With MEAM (force field), we obtain for monoclinic Cr8Co (space group C2/m, #12) a V/N of 12 Å^3/atom.
Calculations on KAg2VO4 (space group I-42m) with PBEsol yield a V/N of 15 Å^3/atom.
With MACE-MPA-0 (machine-learned potential), we obtain for LaLiIn5 (space group P4/mmm) a V/N of 26 Å^3/atom.
Calculations on Si8Se3S (space group Cm) with r2SCAN+rVV10 yield a V/N of 22 Å^3/atom.
With HISS, we obtain for tetragonal Hf3Ru2Ga (space group P4/mmm, #123) a V/N of 17 Å^3/atom.
In the lab, NdCuGa3 (I4mm) shows a volume of 18.29 Å³/atom (200 K, diffraction). With SevenNet-0 (machine-learned potential), we obtain for tetragonal NdCuGa3 (space group I4mm, #107) a V/N of 19 Å^3/atom.
With r2SCAN+D3(BJ), we obtain for trigonal InSnSe3 (space group P-31m, #162) a V/N of 28 Å^3/atom.
With r2SCAN, we obtain for monoclinic Y6AsS5 (space group C2/m, #12) a V/N of 22 Å^3/atom.
With r2SCAN+SOC, we obtain for SrLaIn (space group P63/mmc) a V/N of 35 Å^3/atom.
With HISS, we obtain for rhombohedral Mg3V2O8 (space group R-3m, #166) a V/N of 11 Å^3/atom.
With r2SCAN, we obtain for orthorhombic RaAg2SiSe4 (space group I222, #23) a V/N of 27 Å^3/atom.
With PBEsol, we obtain for monoclinic Ag4C4N4Te3S (space group Pm, #6) a V/N of 24 Å^3/atom.
Calculations on monoclinic Ga3Al2As3Sb2 (space group Cm, #8) with r2SCAN+rVV10 yield a V/N of 25 Å^3/atom.
In the lab, KCuO2 (Cmcm) shows a volume of 17.39 Å³/atom (diffraction). With r2SCAN, we obtain for orthorhombic KCuO2 (space group Cmcm, #63) a V/N of 17 Å^3/atom.
With EAM (force field), we obtain for orthorhombic Ti5Co6Ni (space group Immm, #71) (remark: doubtful: it relaxed to a cell whose proportions differ from the given one's by over 8%) a V/N of 14 Å^3/atom.
Calculations on hexagonal LaRhGa (space group P63/mmc, #194) with PBEsol yield a V/N of 21 Å^3/atom.